Compound & Space group & Case & Method & Remark & Result & experiment \\
\hline
Zn3CoK4F12 & Cmmm, #65 & - & r2SCAN & - & largest atomic spin magnetic moment 2.760 Bohr magnetons & - \\
Nb3CP2 & R32, #155 & - & BLYP & - & formation energy per atom -0.47 eV per atom & - \\
Ba2HfNbO6 & P4/mmm & at 8 GPa & PW91 & - & volume 13.8 Å^3/atom & - \\
Al4NiPtIr2 & Pm, #6 & - & PET-OMat-S (machine-learned potential) & - & formation energy per atom -0.80 eV per atom & - \\
BeSnS2 & Cm, #8 & - & PBE+D3(BJ) & - & conduction-band effective mass 0.48 m₀ & - \\
SnMg2GeO6 & R3, #146 & - & r²SCAN+D3(BJ) & doubtful: it includes the strain energy of another functional's geometry & formation energy per atom -2.43 eV per atom & - \\
NiNdP & P6_3/mmc, #194 & - & PBE & - & cell length a 3.964 angstrom; lattice parameter c 16.18 angstrom & - \\
HgPbTe2 & R-3m, #166 & - & PBEsol & without LO-TO splitting & highest Γ-point phonon frequency 108 cm-1 & - \\
CoLa2O4 & I4/mmm, #139 & - & SevenNet-l3i5 (machine-learned potential) & without LO-TO splitting & highest Γ-point phonon frequency 577 cm-1 & - \\
Ga3Ni12Hf & P4/mmm, #123 & (001)-plane biaxial strain: -1% & LDA & doubtful & density of states N(E) averaged over approximately EF ± 0.4 eV 0.757 states/eV per atom & - \\
Ga2Co6Mn3Ge & P-3m1, #164 & - & MACE-MPA-0 (machine-learned potential) & - & compression modulus 177 GPa & - \\
InGa2AlSb4 & Cm & - & PET-OMat-S (machine-learned potential) & - & formation energy per atom -0.12 eV per atom & - \\
NbLaO4 & I4_1/a, #88 & under 6 GPa & r²SCAN+D3(BJ)-ATM & - & calculated band gap 4.63 eV & NbLaO4 (monoclinic fergusonite, C2/c) at ambient pressure: band gap 4.35 eV (powder, UV-vis diffuse reflectance) \\
ordered Mg0.5Zn0.5O & R-3m, #166 & +2% biaxial strain in (0001), no Poisson relaxation & rigid-ion Morse (force field) & - & energy difference ΔE with respect to the unstrained lattice 9.475 meV/atom; mean in-plane stress σ∥ (positive = tensile) 7.779 GPa & - \\
ordered W0.5Mo0.5O3 & P4cc, #103 & - & PBEsol & doubtful & reciprocal of the direction-averaged inverse hole effective mass 1.817 m₀ & - \\
NiCo4Fe & P3m1, #156 & (0001)-plane biaxial strain: +1% & PBEsol & - & volume 10.7 Å^3/atom & - \\
TiVCN & R3m, #160 & [0001] axis strained uniaxially by -1.2% & PBEsol & - & volume 9.0 Å^3/atom & - \\
delta-TaN & Fm-3m & - & PBE & - & volume 10.8 Å^3/atom & TaN (P6/mmm): volume 11.28 Å³/atom (diffraction) \\
TiS & P-6m2 & -1% uniaxial strain along [0001] & PBE & - & average Fermi velocity 2.174 10⁵ m/s; energy difference ΔE with respect to the unstrained lattice 1.543 meV/atom; uniaxial stress σ (positive in tension) -2.783 GPa & - \\
Cd2SeTe & R-3m & - & vdW-DF & - & density of states N(E) averaged over approximately EF ± 0.2 eV 0.318 states/eV per atom; average Fermi velocity 3.827 10⁵ m/s & - \\
SnSi3C2Ge2 & Pmm2 & - & MACE-MPA-0 (machine-learned potential) & doubtful: it relaxed to a cell whose proportions differ from the given one's by over 8% & formation energy per atom 0.23 eV per atom & - \\
ordered In0.2Al0.8N & R-3m, #166 & -2.25% biaxial strain in (0001), no Poisson relaxation & PBEsol & - & average nearest-neighbor distance ⟨dNN⟩ 2.035 angstrom; shortest In nearest-neighbour distance 2.229 angstrom; longest In–neighbour distance in the first coordination sphere 2.229 angstrom & - \\
anatase (TiO2) & - & under 4 GPa & Buckingham (force field) & - & volume 11.1 Å^3/atom & TiO2 (I41/amd) at ambient pressure: volume 12.01 Å³/atom (diffraction) \\
MgCd6SeTe6 & Cm, #8 & - & PBEsol & - & reciprocal of the direction-averaged inverse hole effective mass 0.155 m₀ & - \\
Nb2CuAl & Pmmm & +1% biaxial strain in the (001) plane & PBEsol & - & volume 15.6 Å^3/atom & - \\
HfSn3S7Se & Pm & -1% uniaxial strain along [100] & optB88-vdW & - & energy difference ΔE with respect to the unstrained lattice 0.794 meV/atom; uniaxial stress σ (positive in tension) -0.977 GPa & - \\
TiSiO4 & P2, #3 & - & r2SCAN & - & calculated band gap 4.02 eV & - \\
Au6Cs4S5 & P31m, #157 & under 2 GPa & PBEsol & - & calculated lowest direct bandgap 2.141 eV & - \\
MgSrOS & R3m, #160 & - & PBE & - & volume 18.1 Å^3/atom & - \\
AgNaCl2 & R-3m & - & PBEsol & - & formation energy per atom -1.12 eV per atom & - \\
ordered Cd0.5Hg0.5Se & P3m1, #156 & [1-100] axis strained uniaxially by -1.5% & PET-OMat-S (machine-learned potential) & - & energy difference ΔE with respect to the unstrained lattice 0.863 meV/atom; uniaxial stress σ (positive in tension) -0.597 GPa & - \\
AlGaO3 & P2_1, #4 & - & PBEsol & - & conduction-band effective mass 0.41 m₀ & - \\